DFT results

Q: What does revPBE give for HfTaCN in No. 156?
A: The electronic DOS in a window of about ±0.2 eV centered on the Fermi energy is 0.205 states/eV per atom and the average Fermi velocity is 4.758 10⁵ m/s.

Q: What does RPBE give for B2 RuAl in No. 221?
A: The electronic DOS in a window of about ±0.2 eV centered on the Fermi energy is 0.830 states/eV per atom, the average Fermi velocity is 5.331 10⁵ m/s, the polycrystalline shear modulus in the Voigt-Reuss-Hill approximation is 105.0 GPa, the Hill-averaged Young's modulus is 266.6 GPa, the C11 is 302.7 GPa and the C12 is 138.3 GPa.
In the lab, RuAl (Pm-3m) shows a shear modulus of 106 GPa (polycrystal, experimental column of Table 8) and a Young's modulus of 267 GPa (B2).

Q: What does r2SCAN meta-GGA give for Y2C in No. 166?
A: The electronic DOS in a window of about ±0.2 eV centered on the Fermi energy is 0.778 states/eV per atom, the average Fermi velocity is 2.338 10⁵ m/s, the free-carrier plasma energy averaged over all directions is 2.329 eV, the intraband plasma frequency ω_p (E ∥ ab) is 2.671 eV, the free-carrier plasma energy in the c direction is 1.419 eV and the ρ × λ (directional average) is 21.25 10⁻¹⁶ Ω m².

Task: estimate the DFT (PBEsol) result for Ag2BC2 in No. 139.
Answer: electronic DOS in a window of about ±0.2 eV centered on the Fermi energy 0.345 states/eV per atom, C11 186.7 GPa, C12 152.8 GPa, C13 42.04 GPa, C33 87.65 GPa and C44 -2.95 GPa

Q: What does WC give for TiAu2Al in No. 225?
A: The electronic DOS in a window of about ±0.2 eV centered on the Fermi energy is 0.581 states/eV per atom.

Q: What does DFT (PBEsol) give for Sc2BC2 in I4/mmm?
A: The electronic DOS in a window of about ±0.2 eV centered on the Fermi energy is 0.366 states/eV per atom, the free-carrier plasma energy averaged over all directions is 3.975 eV, the intraband plasma frequency ω_p (E ∥ ab) is 3.091 eV, the free-carrier plasma energy in the c direction is 5.320 eV, the ρ × λ (directional average) is 14.77 10⁻¹⁶ Ω m² and the ab-plane ρ × λ is 19.08 10⁻¹⁶ Ω m².

Q: What does DFT (PBEsol) give for beta-brass (CuZn) in Pm-3m?
A: The electronic DOS in a window of about ±0.2 eV centered on the Fermi energy is 0.244 states/eV per atom, the average Fermi velocity is 12.89 10⁵ m/s, the polycrystalline shear modulus in the Voigt-Reuss-Hill approximation is 37.76 GPa, the Hill-averaged Young's modulus is 103.8 GPa, the C11 is 145.3 GPa and the C12 is 133.3 GPa.
In experiments on CuZn (Pm-3m), the shear modulus is 36.9 GPa (298 K, Hill average of single-crystal elastic constants, ultrasonic), the C11 is 129.1 GPa (single crystal) and the C12 is 109.7 GPa (bcc, single crystal, ordered). In experiments on CuZn (bcc), the Young's modulus is 98.067 GPa (polycrystal).

Task: estimate the DFT (PBEsol) result for LaAuGe in No. 186 ((0001) in-plane biaxial strain of -0.75%) (remark: doubtful).
Answer: electronic DOS in a window of about ±0.2 eV centered on the Fermi energy 0.222 states/eV per atom

Q: What does PW91 give for LaRu2P2 in No. 139?
A: The electronic DOS in a window of about ±0.2 eV centered on the Fermi energy is 0.549 states/eV per atom.

Q: What does rev-vdW-DF2 give for L12 YPt3?
A: The electronic DOS in a window of about ±0.2 eV centered on the Fermi energy is 0.668 states/eV per atom and the average Fermi velocity is 4.128 10⁵ m/s.

Task: estimate the DFT (PBEsol) result for 4H-Ag.
Answer: electronic DOS in a window of about ±0.2 eV centered on the Fermi energy 0.274 states/eV per atom, average Fermi velocity 13.50 10⁵ m/s, free-carrier plasma energy averaged over all directions 8.944 eV, intraband plasma frequency ω_p (E ∥ ab) 8.917 eV, free-carrier plasma energy in the c direction 8.998 eV and ρ × λ (directional average) 8.536 10⁻¹⁶ Ω m²
When Ag (Fm-3m) is measured, the plasma energy is 9 eV (approximate, Drude plasma energy), the plasma energy is 9.2 eV (Drude plasma energy) and the plasma energy is 9.02 eV (Drude fit to optical data).

Q: What does PBE+D3(BJ) give for SrZn2Sb2 in No. 164 (remark: doubtful)?
A: The electronic DOS in a window of about ±0.2 eV centered on the Fermi energy is 0.040 states/eV per atom.

Q: What does DFT (PBE) give for diamond-cubic Ge in No. 227 (P = 1.5 GPa)?
A: The electronic DOS in a window of about ±0.2 eV centered on the Fermi energy is 0.018 states/eV per atom.

Task: estimate the DFT-LDA result for AlB2-type YB2 in No. 191 (P = 12 GPa).
Answer: electronic DOS in a window of about ±0.2 eV centered on the Fermi energy 0.353 states/eV per atom and average Fermi velocity 5.639 10⁵ m/s

Q: What does r2SCAN meta-GGA give for TaWMoP3 in No. 156?
A: The electronic DOS in a window of about ±0.2 eV centered on the Fermi energy is 0.441 states/eV per atom, the polycrystalline shear modulus in the Voigt-Reuss-Hill approximation is 139.1 GPa, the Hill-averaged Young's modulus is 347.0 GPa, the C11 is 342.7 GPa, the C12 is 131.2 GPa and the C13 is 167.5 GPa.

Q: What does DFT (PBEsol) give for hexagonal TiB2?
A: The electronic DOS in a window of about ±0.2 eV centered on the Fermi energy is 0.130 states/eV per atom, the free-carrier plasma energy averaged over all directions is 3.588 eV, the intraband plasma frequency ω_p (E ∥ ab) is 3.695 eV, the free-carrier plasma energy in the c direction is 3.365 eV, the ρ × λ (directional average) is 22.93 10⁻¹⁶ Ω m² and the ab-plane ρ × λ is 21.07 10⁻¹⁶ Ω m².

Task: estimate the DFT (PBE) result for rock salt TaC ([001] axis strained uniaxially by +2.4%).
Answer: electronic DOS in a window of about ±0.2 eV centered on the Fermi energy 0.325 states/eV per atom, average Fermi velocity 9.309 10⁵ m/s, free-carrier plasma energy averaged over all directions 8.047 eV, intraband plasma frequency ω_p (E ∥ ab) 8.109 eV, free-carrier plasma energy in the c direction 7.921 eV and ρ × λ (directional average) 7.182 10⁻¹⁶ Ω m²
Experiment gives unstrained TaC (Fm-3m) a plasma energy of 7.9 eV (fit to optical phase data).

Q: What does DFT (PBEsol) give for IrAgCu2 in P3m1?
A: The electronic DOS in a window of about ±0.2 eV centered on the Fermi energy is 0.656 states/eV per atom, the average Fermi velocity is 4.907 10⁵ m/s, the polycrystalline shear modulus in the Voigt-Reuss-Hill approximation is 67.01 GPa, the Hill-averaged Young's modulus is 180.4 GPa, the C11 is 335.2 GPa and the C12 is 173.8 GPa.

Q: What does DFT (PBEsol) give for Mg2FeCl6 in No. 225?
A: The electronic DOS in a window of about ±0.2 eV centered on the Fermi energy is 0.447 states/eV per atom, the spin polarization near the Fermi level is -71.61 % and the largest local spin magnetic moment μ_spin is 0.336 μ_B.

Q: What does AM05 give for D022 TaAl3 in I4/mmm (at 3 GPa)?
A: The electronic DOS in a window of about ±0.2 eV centered on the Fermi energy is 0.152 states/eV per atom and the average Fermi velocity is 3.554 10⁵ m/s.

Task: estimate the PW91 result for WMo2Pt in No. 123.
Answer: electronic DOS in a window of about ±0.2 eV centered on the Fermi energy 0.833 states/eV per atom and average Fermi velocity 5.868 10⁵ m/s

Q: What does DFT (PBEsol) give for AgTaW2 in No. 35?
A: The electronic DOS in a window of about ±0.2 eV centered on the Fermi energy is 0.616 states/eV per atom, the average Fermi velocity is 4.829 10⁵ m/s, the free-carrier plasma energy averaged over all directions is 5.482 eV and the ρ × λ (directional average) is 9.637 10⁻¹⁶ Ω m².

Q: What does WC give for C15 ZrZn2 in Fd-3m (-2% uniaxial strain along [001])?
A: The electronic DOS in a window of about ±0.2 eV centered on the Fermi energy is 1.216 states/eV per atom.

Task: estimate the r2SCAN+SOC result for Pd2AuAgSn in No. 156.
Answer: electronic DOS in a window of about ±0.2 eV centered on the Fermi energy 0.396 states/eV per atom

Q: What does WC give for HfMoN2 in No. 187?
A: The electronic DOS in a window of about ±0.2 eV centered on the Fermi energy is 0.632 states/eV per atom and the average Fermi velocity is 2.881 10⁵ m/s.

Task: estimate the DFT (PBEsol) result for TaMo in No. 129.
Answer: electronic DOS in a window of about ±0.2 eV centered on the Fermi energy 0.599 states/eV per atom, average Fermi velocity 7.154 10⁵ m/s, free-carrier plasma energy averaged over all directions 7.617 eV, intraband plasma frequency ω_p (E ∥ ab) 7.771 eV, free-carrier plasma energy in the c direction 7.299 eV and ρ × λ (directional average) 7.099 10⁻¹⁶ Ω m²

Task: estimate the DFT (PBEsol) result for NbMoCN in No. 156.
Answer: electronic DOS in a window of about ±0.2 eV centered on the Fermi energy 0.294 states/eV per atom, average Fermi velocity 3.430 10⁵ m/s, polycrystalline shear modulus in the Voigt-Reuss-Hill approximation 209.9 GPa, Hill-averaged Young's modulus 522.5 GPa, C11 528.7 GPa and C12 238.3 GPa

Task: estimate the r2SCAN meta-GGA result for CaRu2P2 in No. 139.
Answer: electronic DOS in a window of about ±0.2 eV centered on the Fermi energy 0.253 states/eV per atom, free-carrier plasma energy averaged over all directions 4.223 eV, intraband plasma frequency ω_p (E ∥ ab) 3.879 eV, free-carrier plasma energy in the c direction 4.837 eV, ρ × λ (directional average) 18.45 10⁻¹⁶ Ω m² and ab-plane ρ × λ 21.47 10⁻¹⁶ Ω m²

Task: estimate the PW91 result for NbWCo6 in No. 187.
Answer: electronic DOS in a window of about ±0.2 eV centered on the Fermi energy 0.963 states/eV per atom

Task: estimate the DFT-LDA result for fluorite-type PtSn2 in Fm-3m.
Answer: electronic DOS in a window of about ±0.2 eV centered on the Fermi energy 0.342 states/eV per atom and average Fermi velocity 8.877 10⁵ m/s

Task: estimate the DFT (PBEsol) result for PtRu3 in No. 187.
Answer: electronic DOS in a window of about ±0.2 eV centered on the Fermi energy 0.832 states/eV per atom, average Fermi velocity 5.002 10⁵ m/s, free-carrier plasma energy averaged over all directions 6.878 eV, intraband plasma frequency ω_p (E ∥ ab) 7.632 eV, free-carrier plasma energy in the c direction 5.041 eV and ρ × λ (directional average) 6.232 10⁻¹⁶ Ω m²

Q: What does r2SCAN meta-GGA give for LaAl2Ge2 in No. 164?
A: The electronic DOS in a window of about ±0.2 eV centered on the Fermi energy is 0.346 states/eV per atom, the free-carrier plasma energy averaged over all directions is 4.364 eV, the intraband plasma frequency ω_p (E ∥ ab) is 5.183 eV, the free-carrier plasma energy in the c direction is 1.846 eV, the ρ × λ (directional average) is 18.61 10⁻¹⁶ Ω m² and the ab-plane ρ × λ is 13.51 10⁻¹⁶ Ω m².